| formula | symmetry | system | experimental value | functional | remark | result |
|---|---|---|---|---|---|---|
| orthorhombic YInN₂ (yttrium indium nitride) | #31 | - | - | PET-MAD-S 1.6 (machine-learned potential) | - | cell volume per atom 17.0 Å³ per atom |
| orthorhombic intermetallic Nb₈Al | #69 | - | - | GFN1-xTB (tight binding) | - | bulk modulus 112 GPa |
| monoclinic ordered WSe₀.₂₅Te₁.₇₅ | #8 | [001] axis strained by +1.6%, remaining dimensions unchanged | - | HSE06 hybrid DFT | - | calculated band gap 1.11 eV |
| orthorhombic Ti₂HfC₃ (titanium hafnium carbide) | #71 | - | - | DFT (PBEsol) | - | formation enthalpy -0.90 eV per atom |
| rhombohedral MgCrH₆ (magnesium chromium hydride) | #148 | - | - | PBEsol+SOC | - | net spin moment 0.26 μB/atom |
| trigonal PbCd₂SSe₂ | #156 | - | - | DFT (PBEsol) | - | elastic constant C44 34.66 GPa; νH 0.313; longitudinal wave velocity of the polycrystalline aggregate 3.806 km/s; isotropic aggregate VS 1.985 km/s; θD from the mean sound velocity 231.7 K |
| monoclinic ScAgSe₂ (scandium silver selenide) | #12 | using the ScAgS₂ cell parameters | - | r2SCAN meta-GGA | - | calculated smallest direct gap 1.228 eV |
| trigonal ordered Ga₀.₅Al₀.₅N | #156 | - | - | PBEsol+D3(BJ) | - | calculated band gap 2.80 eV |
| rhombohedral MgTa₂C (magnesium tantalum carbide) | #166 | - | - | PET-OMAD-S (machine-learned potential) | - | elastic constant C44 64.69 GPa; νH 0.255; longitudinal wave velocity of the polycrystalline aggregate 4.717 km/s; isotropic aggregate VS 2.705 km/s; θD from the mean sound velocity 359.9 K |
| rhombohedral TiNbMo₂O₆ (titanium niobium molybdenum oxide) | #146 | - | - | r2SCAN meta-GGA | - | lowest Γ-point phonon frequency excluding acoustic modes (imaginary reported as negative) 109.8 cm-1 |
| Li2CuAsS4 | I-42m | - | - | MACE-MPA-0 (machine-learned potential) | - | bulk modulus 39 GPa |
| trigonal CaCd₂As₂ (calcium cadmium arsenide) | #164 | - | volume = 23.99 Å³/atom (diffraction) | PET-MAD-S 1.6 (machine-learned potential) | - | cell volume per atom 24.2 Å³ per atom |
| Mg2HgZnTe4 | Pmm2 | -0.8% biaxial strain in the (100) plane | - | DFT (PBEsol) | without LO-TO splitting | highest optical phonon frequency at Γ 263 cm-1 |
| orthorhombic Ga₂SSe₂ | #44 | - | - | PET-OMat-S (machine-learned potential) | - | Hill-averaged shear modulus GH 20.33 GPa; E_VRH 48.09 GPa; νH 0.183; longitudinal wave velocity of the polycrystalline aggregate 3.486 km/s; isotropic aggregate VS 2.171 km/s; θD from the mean sound velocity 242.4 K |
| half-Heusler TaFeSb | - | - | thermal conductivity = 8.8 W/(m K) (polycrystal, 295 K, laser flash) | PET-OMat-S (machine-learned potential) | - | lowest Γ-point phonon frequency excluding acoustic modes (imaginary reported as negative) 173.1 cm-1; average κL at room temperature 23.35 W/mK; isotropic average of the lattice thermal conductivity tensor at room temperature in the absence of isotopic disorder 23.52 W/mK |
| tetragonal HfTiN₂O | #107 | (110) in-plane biaxial strain of -0.8% | - | r2SCAN meta-GGA | - | strain energy 2.465 meV per atom; average of the two in-plane principal stresses (tension taken as positive) -3.170 GPa |
| 1T-HfSe2 | P-3m1 | - | - | DFT-LDA | - | cell volume per atom 23.3 Å³ per atom |
| chalcopyrite AgGaSe2 | I-42d | at 1.5 GPa | AgGaSe2 (chalcopyrite, I-42d) at ambient pressure: band gap = 1.82 eV | WC | - | calculated band gap 0.23 eV |
| orthorhombic intermetallic FeRu₃Ga₁₂ | #38 | (001) in-plane biaxial strain of +1.2% | - | r2SCAN meta-GGA | - | cell volume per atom 17.3 Å³ per atom |
| tetragonal intermetallic TaIrPtNi | #119 | - | - | PET-OMat-S (machine-learned potential) | - | elastic constant C44 137.2 GPa; νH 0.314; longitudinal wave velocity of the polycrystalline aggregate 4.772 km/s; isotropic aggregate VS 2.487 km/s; θD from the mean sound velocity 338.9 K |
| tetragonal intermetallic Nb₃Au₂ | #139 | (001) in-plane biaxial strain of -1.2% | - | mBEEF | - | density of electronic states g(E) within roughly 0.2 eV on either side of the Fermi level 0.661 states/eV per atom; strain energy 4.954 meV per atom; average of the two in-plane principal stresses (tension taken as positive) -3.571 GPa |
| monoclinic Hf₂TiTe₃H₆ | #8 | - | - | DFT (PBEsol) | - | formation enthalpy -0.55 eV per atom |
| orthorhombic Al₂BAs₃ | #44 | (100) biaxial strain, ε∥ = +1%, ε⊥ = 0 | - | TM | - | strain energy 2.828 meV per atom; average of the two in-plane principal stresses (tension taken as positive) 2.309 GPa |
| Ag2CaCl4 | C2/m | - | - | MACE-MPA-0 (machine-learned potential) | - | lowest Γ-point phonon frequency excluding acoustic modes (imaginary reported as negative) 33.12 cm-1 |
| trigonal SrCa₂Te₃ (strontium calcium telluride) | #164 | - | - | GAM | - | electron effective mass m* 0.40 m_e |
| CrB-type YGe | - | [100] axis strained uniaxially by -3.6% | - | r²SCAN+SOC | - | cell volume per atom 22.4 Å³ per atom |
| orthorhombic ordered Sr₀.₂₅Ca₀.₇₅Te₀.₇₅S₀.₂₅ | #38 | - | - | DFT (PBEsol) | - | mh* (harmonic average over directions) 0.360 m_e; Hill-averaged shear modulus GH 27.05 GPa; E_VRH 67.05 GPa; highest Gamma-point phonon wavenumber of the calculated cell 236.1 cm-1; mixing energy relative to SrCa₃S₄ and SrCa₃Te₄ in the Cmmm structure 39.73 meV per atom; νH 0.240 |
| cubic Be₄S₃O | #215 | using the Be₄Se₃O cell parameters | - | LDA (VWN) | - | calculated smallest direct gap 2.390 eV |
| MoNi | P4/mmm | on the lattice of MoIr | - | HISS | doubtful: the cells may be in different spin or electronic states, so their differences needn't come from the stated change | density of electronic states g(E) within roughly 0.2 eV on either side of the Fermi level 0.501 states/eV per atom |
| orthorhombic ordered Mg₁.₅Zn₀.₅Au | #65 | - | - | PET-OMat-S (machine-learned potential) | - | lowest Γ-point phonon frequency excluding acoustic modes (imaginary reported as negative) 10.94 cm-1 |
| Sc2ZnSiO6 | R3 | - | - | r²SCAN+D3(BJ) | - | static relative permittivity 16.8 |
| hexagonal YPdP (yttrium palladium phosphide) | #194 | (0001) in-plane biaxial strain of +2% | - | r2SCAN meta-GGA | - | lowest Γ-point phonon frequency excluding acoustic modes (imaginary reported as negative) 44.98 cm-1 |